We ran PET-MAD-S 1.6 (machine-learned potential) on Ir10 Nb1 Ta1 [C2/m, No. 12] and found that its bulk modulus K is 267 GPa.
When Ge6 Mo1 V2 [C222, No. 21] is calculated with GGA-PBEsol, the Θ$_D$ (elastic) is 514.4 K.
We ran r²SCAN on Ce2 Mo1 O6 [I$\bar{4}$2m, No. 121] and found that its calculated band gap is 0.00 eV.
When ScZr8 [P6/mmm] is calculated with v2-sregTM, the density of states within about 0.2 eV of the Fermi energy is 0.668 states/eV per atom.
When Pb1 W3 [Pm$\bar{3}$n, No. 223] (+1.5% biaxial strain in the (111) plane) is calculated with PET-OMat-S (machine-learned potential), the atomic volume is 17.8 Å^3/atom.
When Ga8N4As3Sb [P3m1] is calculated with GGA-PBEsol, the 589 nm reflectivity is 27.13 %, the optical constant n at 589 nm is 3.046, the optical constant k at λ = 589 nm is 0.593, the optical constant n at 193 nm is 1.530 and the optical constant k at λ = 193 nm is 2.437.
We ran r²SCAN on Ba3NiO4 [R-3c] (+1% uniaxial strain along [0001]) and found that its atomic volume is 18.5 Å^3/atom.
When Hf2 S8 Ta1 W1 [P3m1, No. 156] is calculated with rVV10, the bulk modulus K is 44 GPa.
When Ag1 Fe2 In3 [P4/mmm, No. 123] is calculated with r²SCAN, the magnetic moment per atom is 0.80 μB per atom.
We ran r2SCAN+D4 on Au1 K3 Na2 O2 Te1 [P$\bar{4}$m2, No. 115] (+2% biaxial strain in the (001) plane, other dimensions held) and found that its electron band mass is 1.03 m_e.
When In12 Mn1 [Im$\bar{3}$, No. 204] (at 1 GPa) is calculated with GGA-PBEsol, the density of states within about 0.4 eV of the Fermi energy is 0.511 states/eV per atom, the spin polarization around the Fermi energy is -18.20 % and the highest spin moment of any atom is 3.441 μB.
We ran HSE on calcium plumbate [I4/mmm, No. 139] and found that its ρ is 5.542 g/cc, its ⟨d$_{NN}$⟩ is 2.112 Å, its cell length a is 4.196 Å, its lattice parameter c is 11.96 Å and its mean distance between the lead site and the 6 closest atoms is 2.099 Å.
We ran rVV10 on C$_{32}$H$_{22}$CuN$_8$O$_4$S$_4$ [P1, No. 1] (at 2 GPa) and found that its cell length a is 6.423 Å, its unit-cell parameter b is 10.15 Å, its lattice parameter c is 11.58 Å, its ρ is 1.802 g/cc, its ⟨d$_{NN}$⟩ is 1.206 Å and its shortest S nearest-neighbour distance is 1.732 Å. In experiments on C32H22CuN8O4S4 (P1), a = 6.966, b = 10.574, c = 12.026 Å (single crystal, 293 K, single-crystal X-ray diffraction, on the paper's own axes).
When V6CoSi7 [P4/mmm] is calculated with GGA-PBEsol, the density of states within about 0.4 eV of the Fermi energy is 0.824 states/eV per atom.
When Bi3 S1 Sc4 [Cmmm, No. 65] is calculated with GGA-PBEsol, the atomic volume is 23.8 Å^3/atom.
When TiPtNi2Al4 [R3m] is calculated with SevenNet-0 (machine-learned potential), the ΔE$_f$ is -0.69 eV per atom.
When Ga1 Hf1 Na1 Te4 [Cm, No. 8] is calculated with OFR2 (remark: doubtful: the gap is so narrow that the bands may be crossed or inverted), the calculated band gap is 0.03 eV.
When SnCd4Se4Te [R3m] (+1.6% biaxial strain in the (0001) plane) is calculated with GGA-PBEsol, the density of states within about 0.2 eV of the Fermi energy is 0.142 states/eV per atom, the ΔE vs. the undeformed cell is 3.514 meV/atom and the mean in-plane normal stress in the tension-positive convention is 1.529 GPa.
When Hg2 Mg2 Se5 Zn1 [Imm2, No. 44] is calculated with GGA-PBEsol, the min. optical phonon freq. at Γ (imag. as negative) is 21.75 1/cm.
We ran GGA-PBEsol on Hf2 In1 N1 [R$\bar{3}$m, No. 166] (+1% uniaxial strain along [11-20]) (remark: doubtful) and found that its mean carrier speed at the Fermi energy is 4.420 10⁵ m/s.
When Nb2GaC MAX phase [P63/mmc] is calculated with HSE, the atomic volume is 14.3 Å^3/atom.
When AgH$_4$C$_2$N$_3$Te$_2$ [P2$_1$/c, No. 14] is calculated with r2SCAN+D3(BJ), the directionally averaged hole effective mass (harmonic mean) is 1.208 m_e, the modulus of rigidity (Hill average) is 7.24 GPa, the aggregate Young's modulus Y (VRH) is 18.85 GPa and the Poisson's ratio (Voigt–Reuss–Hill average) is 0.301.
We ran HSE on Ir1 Ni5 [P$\bar{6}$2m, No. 189] (+1.5% biaxial strain in the (0001) plane) and found that its calculated band gap is 0.00 eV.
We ran HSE on C1 Ti2 Zr1 [P6$_3$/mmc, No. 194] and found that its ΔE$_f$ is -0.54 eV per atom.